First-principles data

Task: estimate the revPBE result for cubic GaP (at p = 2 GPa).
Answer: calculated smallest direct gap 1.677 eV
In experiments on GaP (zincblende, F-43m) at ambient pressure, the smallest direct gap is 2.8 eV (0 K).

Q: What does HSE06 give for zinc-blende AlP (F-43m) (+3.6% shear strain between [110] and [001])?
A: The calculated smallest direct gap is 3.961 eV.
Experimentally, unstrained AlP (F-43m) has a smallest direct gap of 3.55 eV (300 K).

Task: estimate the HSE06@PBE result for 2H-SiC (P6₃mc).
Answer: calculated smallest direct gap 5.074 eV
In the lab, SiC (cubic, F-43m) shows a smallest direct gap of 6.0 eV (300 K).

Q: What does HSE06@PBE give for antifluorite Li2Se (Fm-3m) (at 1.5 GPa)?
A: The calculated smallest direct gap is 4.630 eV.

Q: What does PBEsol give for beta-Ga2O3 (C2/m)?
A: The calculated smallest direct gap is 2.232 eV.
In experiments on Ga2O3 (C2/m), the smallest direct gap is 4.9 eV (β, ARPES).

Q: What does LAK give for matlockite-type BaFCl (P4/nmm) (at 3 GPa)?
A: The calculated smallest direct gap is 5.920 eV.

Q: What does B3PW91 give for α-GeTe (R3m)?
A: The calculated smallest direct gap is 1.506 eV.

Task: estimate the GW (G0W0 from PBE) result for ScGaN₂ (P3m1).
Answer: calculated smallest direct gap 3.195 eV

Task: estimate the LDA result for Zn₂SSe (P4̄m2) (-1% biaxial strain parallel to (001)).
Answer: calculated smallest direct gap 1.583 eV

Task: estimate the non-SCC DFTB (tight binding) result for BN (F4̄3m) (+2% biaxial strain parallel to (001)).
Answer: calculated smallest direct gap 8.295 eV
In experiments on BN (hexagonal (layered), P63/mmc), the smallest direct gap is 6.42 eV (film, 300 K, photocurrent excitation spectroscopy).

Q: What does HSE06@PBE give for LuBi₂O₄Br (P4/mmm)?
A: The calculated smallest direct gap is 2.901 eV.

Q: What does PBEsol give for rock-salt PbSe (Fm-3m)?
A: The calculated smallest direct gap is 0.170 eV.
As measured, PbSe (Fm-3m) has a smallest direct gap of 0.29 eV (rocksalt, 300 K, direct).